Computed values

GeZr$_{2}$S$_{3}$Se$_{3}$ (space group No. 156) (-1.5% equibiaxial strain in (10$\bar{1}$0)) was studied in r2SCAN+rVV10, where its minimum optical phonon frequency ω$_{min}$ at the Γ point (imaginary modes negative) equals 24.98 1/cm.
Cr$_{2}$Ti$_{2}$CN (space group No. 74) was studied in MACE-MPA-0 (machine-learned potential), where its modulus of rigidity (Hill average) equals 147.5 GPa, its E$_{VRH}$ equals 368.4 GPa, its ω$_{max}$(Γ) of the simulation cell equals 582.1 1/cm, its TiCrN–TiCrC mixing energy (P4/nmm endmembers as reference) equals 11.85 meV per atom, its Poisson's ratio ν$_{H}$ in the Hill approximation equals 0.249 and its longitudinal sound speed in the polycrystalline material equals 8.670 km/s.
ordered Sr$_{0.5}$Ca$_{0.5}$ (space group No. 166) (using the BaCa cell parameters) was studied in r2SCAN+D3(BJ), where its calculated E$_{gap}$ equals 0.0 eV.
1T-NbTe2 (space group P-3m1) was studied in rVV10, where its minimum optical phonon frequency ω$_{min}$ at the Γ point (imaginary modes negative) equals 103.4 1/cm.
GaRhSr (space group No. 129) (-0.75% equibiaxial strain in (001)) was studied in HISS, where its calculated E$_{gap}$ equals 0.0 eV.
Within PET-OMat-S (machine-learned potential), CuNiRhHf (space group No. 47) (-0.8% equibiaxial strain in (001)) is found to have a minimum optical phonon frequency ω$_{min}$ at the Γ point (imaginary modes negative) of 124.5 1/cm.
Sn$_{2}$CdI$_{6}$ (space group No. 12) was studied in hybrid DFT (HSE06), where its calculated E$_{g}$ (direct) equals 2.564 eV.
Sn$_{2}$Al$_{3}$CoY$_{3}$ (space group No. 189) was studied in MACE-MPA-0 (machine-learned potential), where its second-order elastic constant C$_{44}$ equals 71.71 GPa, its Poisson's ratio ν$_{H}$ in the Hill approximation equals 0.245, its longitudinal sound speed in the polycrystalline material equals 5.087 km/s, its transverse elastic wave velocity in the polycrystal equals 2.957 km/s and its θ$_{D}$^el equals 351.2 K.
Within SevenNet-0 (machine-learned potential), CdBaSr$_{2}$ (space group No. 99) is found to have a bulk modulus B of 15 GPa.
NiPtGeSi (space group No. 25) (2.5 GPa) was studied in SOGGA, where its minimum optical phonon frequency ω$_{min}$ at the Γ point (imaginary modes negative) equals 137.6 1/cm.
Within DFT-PBEsol, SnGe5N8 (space group F-43m) (-1.6% biaxial strain in the (001) plane) is found to have an E$_{strained}$ − E$_{unstrained}$ of 5.774 meV per atom and a direction-averaged in-plane stress σ$_{ip}$ (positive for tension) of -5.598 GPa.
Within DFT (r2SCAN), In$_{2}$CuAgSe$_{4}$ (space group No. 82) (shear strain of +1.5% between the [001] and [100] directions) (remark: doubtful: the gap is so narrow that the bands may be crossed or inverted) is found to have a calculated E$_{gap}$ of 0.1 eV. Experiment gives In2CuAgSe4 (alloy, I-42d) a band gap of 1.14 eV (film, optical absorption).
ZnLaSi (space group No. 187) was studied in DFT-PBEsol, where its DOS within ~0.2 eV of E$_{F}$ equals 0.886 states/eV per atom, its avg. Fermi velocity v$_{F}$ equals 2.869 10⁵ m/s, its orientationally averaged unscreened plasma frequency equals 3.548 eV, its ω$_{p}$ (basal plane) equals 3.825 eV, its c-axis unscreened plasma energy equals 2.918 eV and its (ρλ)_avg over directions equals 15.62 10⁻¹⁶ Ω m².
Within r2SCAN+rVV10, CoPdGe4 (space group R-3m) (-3% biaxial strain in the (0001) plane) is found to have a cell volume per atom of 16 Å³/atom.
Pb4SSeTe2 (space group Pmm2, #25) was studied in PET-MAD-S 1.6 (machine-learned potential), where its formation energy from the elements equals -0.6 eV/atom.
Within HSE12s, BiY$_{4}$AsO$_{4}$ (space group No. 65) is found to have a calculated E$_{gap}$ of 0.0 eV.